Computed values

compound  symmetry  case  experiment  functional  remark  result
Ag2S  Pn-3m  -  Ag2S (P21/c): volume 17.97 Å³/atom (diffraction)  PBE  doubtful  volume per atom 26.8 Å³/atom
Ru₂AsSe  Pmm2  -  -  r²SCAN  -  ΔH_f 0.08 eV atom⁻¹
ZrLi₂SeO₆  R3  -  -  TPSS  -  calculated direct band gap 2.867 eV
Ga₂Ca₅As₆  Pbam  +1.2% biaxial strain in the (100) plane  unstrained Ga2Ca5As6 (Pbam): volume 23.90 Å³/atom (diffraction)  PET-OMAD-S (machine-learned potential)  -  volume per atom 23.6 Å³/atom
TiCa₂SiO₆  Fm3̄m  +1.5% biaxial strain in the (001) plane  -  PBEsol  -  average electron effective mass 1.00 m_e
Ga₂MnHf₂Si  Pbcm  -  -  PBE  -  max. atomic spin moment m_s 3.160 μB
AgLi₅O₂S  P4/mmm  -0.75% uniaxial strain along [100]  -  r²SCAN  -  hole effective mass m_h* harmonically averaged over directions 1.164 m_e
ordered HgS₀.₆Te₀.₄  R3m  -  -  Stillinger-Weber (force field)  -  B_0 53 GPa
ordered Ta₀.₅Nb₀.₅C  P4/mmm  +1% biaxial strain in the (110) plane  -  PBEsol  -  out-of-plane strain normal to (110) -0.370 %
In₄Te₂SeS  Cm  -2.25% biaxial strain in the (100) plane  -  HSE06@PBE  -  calculated direct band gap 1.050 eV
PdMnRbF₅  Imma  -  -  PBE+U  -  ΔH_f -2.49 eV atom⁻¹
AlNi₃  Fm3̄m  at 12 GPa  -  PBEsol  -  minimum optical phonon frequency ω_min at the Γ point (imaginary modes negative) 218.4 cm-1
B2 AgMg  -  +1.5% biaxial strain in the (001) plane  -  EAM (force field)  without LO-TO splitting  ω_max(Γ) 240 cm-1
CdLiPO₄  I4̄  -  -  r²SCAN  -  hole effective mass m_h* harmonically averaged over directions 3.921 m_e
Fe3Cu  Cmmm  -  -  WC  doubtful  ⟨v_F⟩ 2.779 10⁵ m/s
ZnCdMg₆O₈  P4/mmm  -2% uniaxial strain along [001]  -  PBEsol  -  mean transverse strain ε_trans 0.599 %